First-principles data

compound	symmetry	system	method	remark	result	observed
Rh2AgSn4	R-3m	-	r2SCAN meta-GGA	-	lattice constant a 4.273 Å; lattice constant c 28.14 Å; density 8.829 g/cm³; mean distance to the nearest neighbour 2.703 Å; shortest distance between two atoms 2.666 Å	-
Zn4Se3Te	Amm2	neutral Zn vacancy (next to 2 Se and 2 Te), 32-atom supercell	HSE06 hybrid DFT	-	calculated widest gap near the Fermi level 1.513 eV; calculated gap between filled and empty levels 0.000 eV	-
CsNiC2N2Br	I4/mmm	neutral N vacancy, 28-atom cell	BEEF-vdW	doubtful	calculated widest gap near the Fermi level 0.527 eV	-
PdAg	P-6m2	(11-20) face, 7.0 Å thin film	r2SCAN meta-GGA	-	surface energy 1.42 J/m2	-
Ga4NPAs2	I-42m	Pb substituting for Ga, 1 in 16	HSE06 hybrid DFT	doubtful: it includes the strain energy of another functional's geometry	substitution energy 2.42 eV	-
CsRbAg6TeS3	Cm	-	MACE-MPA-0 (machine-learned potential)	-	energy of formation -0.43 eV/atom	-
Sr2OTe	Cmcm	Sb-on-Te substitution, 1/8 substitution	rev-vdW-DF2	-	net spin moment of the cell 0.996 μB; largest spin moment on one atom 0.236 μB	-
HfMn4As2	P4_2/mnm	(001) face, 9.4 Å thin film	r2SCAN meta-GGA	doubtful: it includes the strain energy of another functional's geometry	surface energy 1.25 J/m2	-
SrCuBi	R3m	(11-20) face, 6.9 Å thin film	DFT (PBEsol)	-	surface energy 0.75 J/m2	-
Pb2SnS3	-	thin film exposing the (100) face, ≈8-Å-thick layer, film plane {110} in the underlying cubic frame, outermost Pb exchanged for Cd	rVV10	-	electron affinity 4.33 eV	-
Zr4PdAu	P4/mmm	neutral antisite Au on the Zr sublattice (14-fold site), pure-element reservoirs, 24-atom supercell	DFT (PBEsol)	-	defect formation energy 0.39 eV	-
Hf3TaSe8	P-3m1	neutral Se vacancy (site 1 of 4), 36-atom supercell	rVV10	-	density of states within about 0.4 eV of the Fermi level 0.414 states/eV per atom	-
Rb2TiBr4I2	C2/m	(010) surface, 7.5 Å film	HSE06 hybrid DFT	-	calculated smallest direct gap 2.505 eV	-
SrPd5Bi2	Immm	(001) face, 11.5 Å thin film	HSE06 hybrid DFT	doubtful: it includes the strain energy of another functional's geometry	surface energy 0.94 J/m2	-
TlBr	P6_3/mmc	(10-10) face, 11.6 Å thin film	TASK	-	calculated smallest direct gap 4.282 eV	bulk TlBr (Pm-3m): smallest direct gap 3.05 eV (optical)
Pd4Cu3Ga2	P-3m1	(10-10) face, 3.6 Å thin film	r2SCAN meta-GGA	doubtful	density of states within about 0.2 eV of the Fermi level 0.269 states/eV per atom	-
RhAsTe	Pca2_1	(100) face, 9.2 Å thin film	HSE06 hybrid DFT	-	calculated smallest direct gap 0.649 eV	-
YAuSi	-	thin film exposing the (001) face, slab thickness of about 12 Å, indexed in the ordered cell, Y atoms nearest the surface replaced with Gd	HSE06 hybrid DFT	-	density of states within about 0.2 eV of the Fermi level 0.324 states/eV per atom; spin polarisation near the Fermi level 31.21 %; largest spin moment on one atom 7.159 μB	-
CsLaPbF6	P321	-	DFT (PBEsol)	doubtful	hole mass (harmonic mean over directions) 3.890 m_e	-
PtPdSi2	Pmc2_1	Ge-on-Si substitution (next to 2 Pd, 4 Pt and 2 Si), 25% Ge doping	r2SCAN meta-GGA	-	lattice constant a 3.562 Å; lattice constant b 6.094 Å; lattice constant c 5.643 Å; mean distance from the doped site to its 8 nearest neighbours 2.651 Å; change in volume per atom 2.410 %	-
Zr4BN2	Cmcm	O-on-N substitution, 1/12 substitution	DFT-LDA	-	density of states within about 0.4 eV of the Fermi level 0.445 states/eV per atom	-
Hf3Nb2C3N2	I4/mmm	(110) face, 9.0 Å thin film	r2SCAN+SOC	-	density of states within about 0.2 eV of the Fermi level 0.270 states/eV per atom	-
TaWS2Se2	P3m1	Mo-on-W substitution, 1/4 substitution	r2SCAN+D3(BJ)	-	density of states within about 0.4 eV of the Fermi level 0.348 states/eV per atom	-
L12 Fe3Al	-	-	r2SCAN+rVV10	-	volume 12.0 Å³/atom	-
CsB3H8	Cmcm	neutral H vacancy (site 1 of 3), pure-element reservoirs, 72-atom supercell	DFT-LDA	doubtful: it includes the strain energy of another functional's geometry	defect formation energy 2.04 eV	-
ZrPdIn5	P4/mmm	Cu-on-Pd substitution, 1/4 substitution	DFT (PBEsol)	-	substitution energy 1.47 eV	-
Zr2Ta4C5Si	Pm	Mn-on-Ta substitution (6-fold site), 1/8 substitution	HSE06 hybrid DFT	-	substitution energy 2.91 eV	-
Co2PtSi2	P4/mbm	(100) face, 16.5 Å thin film	r2SCAN-L	doubtful: a missing or small moment may come from starting with too little spin, or none	work function 4.81 eV	-
LiAlO2	I4_1/amd	(110) face, 5.5 Å thin film	HSE06 hybrid DFT	-	mean distance to the nearest neighbour 1.803 Å; distance between the film's outermost nuclei 4.220 Å; shortest distance between two atoms 1.742 Å	-
Ti3FeCoZn	I4/mmm	-	DFT (PBEsol)	doubtful: the cell and its end members may not have kept one structure	energy of mixing from Ti3Fe2Zn and Ti3Co2Zn in the P4/mmm structure 2.033 meV/atom	-
V12CuGe3	Pmmm	-	SOGGA11	-	density of states within about 0.4 eV of the Fermi level 1.310 states/eV per atom	-
Ta2VW3	P4/mmm	-	PET-OMat-S (machine-learned potential)	-	shear modulus (Hill average) 61.30 GPa; Young's modulus (Hill average) 169.4 GPa; elastic constant C11 338.9 GPa; elastic constant C12 187.7 GPa; elastic constant C13 187.6 GPa; elastic constant C33 338.3 GPa	-